Computed values

Q: What does DFT-r2SCAN give for chalcopyrite BeCN2 (space group I-42d)?
A: The average volume per atom is 6 Å³ per atom.

Task: estimate the DFT-PBEsol result for monoclinic AlCaCdGaZn (space group No. 5).
Answer: average volume per atom 20 Å³ per atom

Task: estimate the MACE-MPA-0 (machine-learned potential) result for YRh2Sn (space group I4/mmm) (remark: doubtful: it relaxed to a cell whose proportions differ from the given one's by over 8%).
Answer: average volume per atom 19 Å³ per atom

Task: estimate the DFT-r2SCAN result for trigonal AgGa₃La₂ (space group No. 156).
Answer: average volume per atom 24 Å³ per atom

Task: estimate the DFT-r2SCAN result for cubic ordered SrSe₀.₇₅S₀.₂₅ (space group No. 221).
Answer: average volume per atom 30 Å³ per atom

Task: estimate the MACE-MPA-0 (machine-learned potential) result for trigonal O₈SnSrV₂ (space group No. 164).
Answer: average volume per atom 16 Å³ per atom

Task: estimate the SevenNet-l3i5 (machine-learned potential) result for orthorhombic CdGdGe₂Pt (space group No. 22).
Answer: average volume per atom 20 Å³ per atom

Task: estimate the DFT-PBEsol result for CuAu-ordered CuInS₂.
Answer: average volume per atom 21 Å³ per atom
In experiments on CuInS2 (I-42d), the volume is 21.20 Å³/atom (diffraction).